Compound; Space group; System; Method; Result; expt.
zinc-blende InSb; F-43m; -; PBE+D3(BJ); "G_Hill 20.09 GPa; E_VRH 52.12 GPa; elastic stiffness c11 60.23 GPa; elastic stiffness c12 34.14 GPa; elastic stiffness c44 26.83 GPa; Poisson's ratio (Voigt–Reuss–Hill average) 0.297"; shear modulus 23 GPa (isotropic average), Young's modulus 61.9 GPa (zincblende, isotropic polycrystal average), C11 64.72 GPa (single crystal, 300 K), C12 37.88 GPa (sphalerite, single crystal, extrapolated to 0 K), C44 31.07 GPa (single crystal, 200 K), Poisson's ratio 0.298 (isotropic average of measured elastic constants)
Ge; -; -; PET-MAD-S 1.6 (machine-learned potential); "G_Hill 35.91 GPa; E_VRH 89.78 GPa; ΔE relative to the 2H diamond structure -16.62 meV per atom; Poisson's ratio (Voigt–Reuss–Hill average) 0.250; Vickers hardness predicted by an empirical model 5.423 GPa; speed of sound (longitudinal, polycrystalline) 4.533 km s⁻¹"; shear modulus 54.6 GPa, Young's modulus 141 GPa (orientation average), Poisson's ratio 0.278 (diamond cubic, 125 to 375 K), microindentation hardness 7.644 GPa, longitudinal speed of sound 5.5 km/s (single crystal)
rhombohedral MgHgS2; #160; -; PET-MAD-S 1.6 (machine-learned potential); "G_Hill 16.01 GPa; E_VRH 43.85 GPa; elastic stiffness c11 82.80 GPa; elastic stiffness c12 46.48 GPa; elastic stiffness c13 39.32 GPa; elastic stiffness c33 86.70 GPa"; -
cubic LuNiBi; #216; on the lattice of LuNiSb; PBEsol; "G_Hill 69.96 GPa; E_VRH 177.3 GPa; elastic stiffness c11 240.3 GPa; elastic stiffness c12 70.31 GPa; elastic stiffness c44 61.42 GPa; maximum site-projected spin moment 0.000 μB"; -
trigonal SnGe; #156; -; r²SCAN; "G_Hill 30.11 GPa; E_VRH 75.82 GPa; elastic stiffness c11 91.32 GPa; elastic stiffness c12 34.95 GPa; elastic stiffness c13 26.97 GPa; elastic stiffness c33 112.5 GPa"; -
WO3; P4/nmm; -; LDA; "G_Hill 105.8 GPa; E_VRH 271.8 GPa; energy per atom referenced to the P6/mmm structure -18.08 meV per atom; Poisson's ratio (Voigt–Reuss–Hill average) 0.285; speed of sound (longitudinal, polycrystalline) 7.068 km s⁻¹"; -
hexagonal BaAgAs; #194; -; r²SCAN; "G_Hill 32.69 GPa; E_VRH 80.65 GPa; elastic stiffness c11 111.8 GPa; elastic stiffness c12 34.62 GPa; elastic stiffness c13 25.91 GPa"; -
rhombohedral ScInO3; #155; -; PBEsol; "G_Hill 69.95 GPa; E_VRH 185.4 GPa; elastic stiffness c11 294.7 GPa; elastic stiffness c12 154.4 GPa; elastic stiffness c13 120.5 GPa"; -